{"compound": "Co1 Ta1 (10-10)", "space_group": "P6_3/mmc, hexagonal", "system": "thickness t = 8.6 Å", "method": "r²SCAN", "electronic DOS in a window of about ±0.2 eV centered on the Fermi energy [states/eV per atom]": 1.109}
{"compound": "Al1 Ir1 Li1 Nb1", "space_group": "F-43m, cubic", "system": "point defect Li_Ir^{0}, 32-atom cell, μi = μi(pure element)", "method": "PET-OMat-S (machine-learned potential)", "energy of formation [eV]": 4.51}
{"compound": "Bi2 Ir1 Sc4 (100)", "space_group": "I4/mcm, tetragonal", "system": "thickness t = 11.0 Å", "method": "GGA-PBEsol", "surface formation energy [J/m^2]": 1.22}
{"compound": "beta-MgMoO4", "system": "point defect Ti_Mo (site 1 of 2), site fraction 1/4", "method": "HSE", "cell length a [Å]": 10.52, "b [Å]": 9.245, "c [Å]": 6.972, "average bond length at the dopant site (4 nearest neighbors) [Å]": 1.817, "ΔV_atom/V_atom [%]": 0.282}
{"compound": "Ag9 Ga1 In2", "space_group": "P4/mmm, tetragonal", "system": "point defect In_i^{0}, supercell size: 24 atoms", "method": "GGA-PBEsol", "remark": "doubtful", "electronic DOS in a window of about ±0.4 eV centered on the Fermi energy [states/eV per atom]": 0.263}
{"compound": "Au2 Hg1 Y2 Zn2", "space_group": "C2/m, monoclinic", "method": "HSE", "electronic DOS in a window of about ±0.4 eV centered on the Fermi energy [states/eV per atom]": 0.405, "energy of mixing ΔE_mix (reference states: Y2Au2Zn3 and Y2Au2Hg3, both in space group C2/m) [meV atom⁻¹]": -16.68}
{"compound": "S1 Se2 Zn3", "space_group": "Cc, monoclinic", "system": "point defect Cl_S, site fraction 1/6", "method": "LDA", "remark": "doubtful: it includes the strain energy of another functional's geometry", "substitutional energy [eV]": 1.67}
{"compound": "UNI", "space_group": "P4/nmm", "system": "sheet, 1 layer", "method": "LDA+U", "VBM depth below vacuum [eV]": 4.93}
{"compound": "K4ZnSb2", "space_group": "R-3m", "system": "(11-20) surface, 11.9 Å film", "method": "HSE", "computed Eg [eV]": 1.14}
{"compound": "Ga2 Ni1 Zr6", "space_group": "P-62m, hexagonal", "method": "r²SCAN", "cell length a [Å]": 7.820, "c [Å]": 3.387}
{"compound": "TiMo3S2Se6", "space_group": "P3m1", "system": "neutral S vacancy (site 1 of 2), 48-atom cell, from the pure elements", "method": "HSE", "remark": "doubtful: it includes the strain energy of another functional's geometry", "energy of formation [eV]": 3.48}
{"compound": "Cr4NiGaS8", "space_group": "F-43m", "method": "GGA-PBEsol", "cell length a [Å]": 9.724}
{"compound": "Fe2 Ru1 Zr3", "space_group": "P4/mmm, tetragonal", "system": "point defect Vac_Zr^{0} (8-fold site), supercell size: 24 atoms", "method": "GGA-PBEsol", "average outward displacement of the defect's nearest neighbors [Å]": 0.076, "largest host-atom relaxation distance [Å]": 0.262}
{"compound": "IrCo8", "space_group": "I4/mmm", "method": "GGA-PBEsol", "ΔHf [eV/atom]": 0.04}
{"compound": "Hf2 N3 Sr1", "space_group": "C2/m, monoclinic", "system": "point defect P_N (4-fold site), site fraction 1/15", "method": "GGA-PBEsol", "electronic DOS in a window of about ±0.4 eV centered on the Fermi energy [states/eV per atom]": 0.263}
{"compound": "Mg2CdN2", "space_group": "I4/mmm", "system": "(110) surface, 8.8 Å film", "method": "GGA-PBEsol", "VBM depth below vacuum [eV]": 4.23}
{"compound": "CaSc2MoO6", "space_group": "R3", "method": "r²SCAN", "cell length a [Å]": 5.415, "c [Å]": 14.42}
{"compound": "NiAu3", "space_group": "P4/mmm", "method": "LDA", "electronic DOS in a window of about ±0.2 eV centered on the Fermi energy [states/eV per atom]": 0.546, "average Fermi velocity [10⁵ m/s]": 5.358}
{"compound": "K2 Se4 Tl1 V1 (001)", "space_group": "I-42m, tetragonal", "system": "thickness t = 19.1 Å", "method": "r²SCAN", "EA [eV]": 4.43}
{"compound": "Bi1 In1 Ni1 (110)", "space_group": "F-43m, cubic", "system": "thickness t = 4.5 Å", "method": "optPBE-vdW", "electronic DOS in a window of about ±0.2 eV centered on the Fermi energy [states/eV per atom]": 0.511}
{"compound": "Al2 Pd2 Zn3 (100)", "space_group": "C2/m, monoclinic", "system": "thickness t = 8.7 Å", "method": "BLYP", "remark": "doubtful: it includes the strain energy of another functional's geometry", "surface formation energy [J/m^2]": 0.57}
{"compound": "Ge1 Mg2 Pt1 Sr1 (100)", "space_group": "I4mm, tetragonal", "system": "thickness t = 8.8 Å", "method": "HSE", "remark": "doubtful: it includes the strain energy of another functional's geometry", "surface formation energy [J/m^2]": 1.01}
{"compound": "Si2GeSn", "space_group": "Pmm2", "method": "optPBE-vdW", "electronic DOS in a window of about ±0.4 eV centered on the Fermi energy [states/eV per atom]": 0.100}
{"compound": "Ba2 Pt1 Si1 (11-20)", "space_group": "R3m, rhombohedral", "system": "thickness t = 8.6 Å", "method": "BEEF-vdW", "E_vac − EF [eV]": 2.60}
{"compound": "SrMgPd2", "space_group": "R-3m", "system": "(11-20) surface, 9.0 Å film", "method": "N12", "remark": "doubtful", "electronic DOS in a window of about ±0.2 eV centered on the Fermi energy [states/eV per atom]": 0.370}
{"compound": "As2 Li4 Sr1 (11-20)", "space_group": "R-3m, rhombohedral", "system": "thickness t = 8.7 Å", "method": "PET-OMAD-S+D3(BJ) (machine-learned potential)", "surface formation energy [J/m^2]": 1.19}
{"compound": "Zr3AlC2 MAX phase", "space_group": "P63/mmc", "system": "O substituting for C, 25% O", "method": "BLYP", "electronic DOS in a window of about ±0.4 eV centered on the Fermi energy [states/eV per atom]": 0.389}
{"compound": "Ca1 P4 Sr2 (010)", "space_group": "Fdd2, orthorhombic", "system": "thickness t = 12.8 Å", "method": "r²SCAN", "VBM depth below vacuum [eV]": 3.35}
{"compound": "Au1 I4 Na1 O12", "space_group": "P1, triclinic", "system": "point defect Si_I (site 2 of 4), site fraction 1/8", "method": "HSE", "computed largest gap near EF [eV]": 1.652, "computed energy separation between the highest filled and lowest empty states [eV]": 1.652, "total spin moment ms of the cell [Bohr magnetons]": 1, "maximum site-projected spin moment [Bohr magnetons]": 0.273, "observed": "undoped Au1 I4 Na1 O12 (P1): band gap 2.6 eV"}
{"compound": "La3CuSnS7", "space_group": "P63", "system": "As substituting for S (site 3 of 3), 1 in 28", "method": "GGA-PBEsol", "total spin moment ms of the cell [Bohr magnetons]": 1, "maximum site-projected spin moment [Bohr magnetons]": 0.239}
{"compound": "As1 Co2 Cu2 Lu2 P3", "space_group": "C2, monoclinic", "method": "GGA-PBEsol", "electronic DOS in a window of about ±0.4 eV centered on the Fermi energy [states/eV per atom]": 0.363, "energy of mixing ΔE_mix (reference states: LuCuCoP2 and LuCuCoAs2, both in space group I-4m2) [meV atom⁻¹]": 6.388}
{"compound": "As2 Fe1 Zr6", "space_group": "P-62m, hexagonal", "method": "PET-OMat-S (machine-learned potential)", "bulk modulus B0 [GPa]": 117}